First-principles data

We ran MACE-MPA-0+D3(BJ) (machine-learned potential) on a neutral vacancy on the Se sublattice (VSe) (site 2 of 4) in WMoS<sub>2</sub>Se<sub>2</sub> (P1) (24-atom supercell, referenced to the pure elements) and found that its formation energy E<sub>f</sub> is 2.9 eV.

We ran PET-OMat-S (machine-learned potential) on the (100) face of InGa<sub>2</sub>PSb<sub>2</sub> (I-4m2) (6.4 Å thick film) and found that its specific surface energy is 0.4 J/m^2.

When substitutional Ag on the Si site (AgSi) (site 2 of 2) in GeSi<sub>3</sub>O<sub>8</sub> (Cmmm) (substituted fraction x = 1/6) is calculated with MACE-MPA-0 (machine-learned potential), the substitution energy is 10.2 eV.

When O substituting for F in alpha-quartz BeF2 (P3121) (16.7% O) is calculated with GGA-PBEsol, the net magnetic moment of the simulation cell (spin only) is 1 Bohr magnetons and the highest spin moment of any atom is 0.652 Bohr magnetons.

We ran DFT-LDA on a nanosheet of Bi<sub>3</sub>Se<sub>4</sub> (R-3m) (1-layer) (remark: doubtful: it includes the strain energy of another functional's geometry) and found that its formation energy from the elements is -0.3 eV atom⁻¹.

We ran GGA-PBEsol on the (10-10) face of Ce<sub>2</sub>ZrO<sub>6</sub> (P-3m1) (6.6 Å thick film) (remark: doubtful: it includes the strain energy of another functional's geometry) and found that its specific surface energy is 1.3 J/m^2.

We ran GGA-PBE on rock-salt lead(II) selenide and found that its formation energy from the elements is -0.6 eV atom⁻¹. In experiments on it, the formation enthalpy is -24.6 kcal/mol (clausthalite).

We ran GGA-PBEsol on neutral interstitial Be (Be<sub>i</sub>) in beryllium selenide (BeSe) (P6<sub>3</sub>mc) (Se-rich chemical potentials, 36 atoms per supercell, biaxial ε<sub>∥</sub> = -3% in (0001)) and found that its formation energy E<sub>f</sub> is 5.8 eV.

When a neutral vacancy on the In sublattice (VIn) in InAlPAs (P3m1) (36-atom supercell, referenced to the pure elements) is calculated with MACE-MPA-0+D3(BJ) (machine-learned potential), the formation energy E<sub>f</sub> is 2.0 eV.

We ran SevenNet-0 (machine-learned potential) on the (11-20) surface of WTiC2 (P-6m2) (5.4 Å film) and found that its specific surface energy is 2.0 J/m^2.

When substitutional Pb on the In site (PbIn) (site 2 of 2) in In<sub>2</sub>Ga<sub>2</sub>AsSb<sub>3</sub> (R3m) (substituted fraction x = 1/8) is calculated with r²SCAN, the unit-cell parameter a is 4.436 Å, the c lattice constant is 43.51 Å, the average distance from the dopant site to its 4 nearest neighbors is 2.899 Å and the lattice volume change on a per-atom basis is 1.338 %.

When the (10-10) surface of wurtzite ZnSe (P63mc) (6.9 Å film) is calculated with HSE06@PBE, the calculated band gap is 2.9 eV. Measurements on bulk ZnSe (wurtzite, P63mc) find a band gap of 2.83 eV.

We ran GGA-PBEsol on a nanosheet of Hf<sub>6</sub>Te<sub>5</sub>SeS<sub>6</sub> and found that its ionization energy is 5.2 eV.

We ran r²SCAN+rVV10 on a neutral vacancy on the O sublattice (VO) (site 3 of 3) in chromium(VI) oxide (CrO<sub>3</sub>) (Ama2) (supercell of 32 atoms) and found that its calculated largest energy gap near the Fermi level is 0.871 eV and its calculated E<sub>LUMO</sub> − E<sub>HOMO</sub> is 0.101 eV. When undoped CrO3 (Ama2) is measured, the optical gap is 2.0 eV (crystalline).

When a neutral vacancy on the N sublattice (VN) in HfTaN<sub>2</sub> (P-6m2) (36-atom supercell, referenced to the pure elements) is calculated with PET-OMAD-S (machine-learned potential), the formation energy E<sub>f</sub> is 2.7 eV.

We ran MEAM (force field) on the (10-10) face of PdNi<sub>2</sub> (P-3m1) (6.9 Å thick film) and found that its specific surface energy is 1.6 J/m^2.

When Mn4Al11 (P-1) is calculated with GGA-PBE, the unit-cell parameter a is 5.024 Å, the b-axis lattice constant is 5.046 Å and the c lattice constant is 8.770 Å. Experimentally, it has a = 5.088, b = 8.844, c = 5.056 Å (single crystal, 295 K, single-crystal XRD, on the paper's own axes).

We ran GGA-PBE on the (110) face of Pt2Mo-type VNi<sub>2</sub> (10.2 Å thick film) and found that its electronic density of states near the Fermi level (within about 0.2 eV) is 0.919 states/eV per atom.

When a nanosheet of Al<sub>4</sub>Ga<sub>2</sub>Se<sub>3</sub>S<sub>3</sub> is calculated with GGA-PBE, the mixing enthalpy ΔH<sub>mix</sub> with respect to Ga<sub>2</sub>SeS and Al<sub>2</sub>SeS in the same 2D structure is 0.968 meV atom⁻¹.

When the (001) face of W<sub>3</sub>Ge<sub>2</sub>Si<sub>4</sub> (C2/m) (13.5 Å thick film) is calculated with GGA-PBE, the electronic density of states near the Fermi level (within about 0.2 eV) is 0.457 states/eV per atom.

When substitutional Zn on the Tl site (ZnTl) in Li<sub>4</sub>La<sub>2</sub>TlIn (R-3m) (substituted fraction x = 1/4) is calculated with GGA-PBE, the unit-cell parameter a is 5.031 Å, the c lattice constant is 24.65 Å, the average distance from the dopant site to its 8 nearest neighbors is 3.062 Å and the lattice volume change on a per-atom basis is -0.547 %.

When a nanosheet of In<sub>4</sub>Te<sub>2</sub>SeS is calculated with revPBE+D3(BJ) (remark: doubtful), the ionization energy is 5.3 eV.

When the (110) face of WGeSi (I4mm) (11.5 Å thick film) is calculated with rSCAN (remark: doubtful: it includes the strain energy of another functional's geometry), the specific surface energy is 2.1 J/m^2.

We ran MACE-MPA-0 (machine-learned potential) on a neutral vacancy on the Se sublattice (VSe) in pyrite-type zinc diselenide (24-site supercell, μ_Zn at the Zn-rich limit) and found that its formation energy E<sub>f</sub> is 0.2 eV.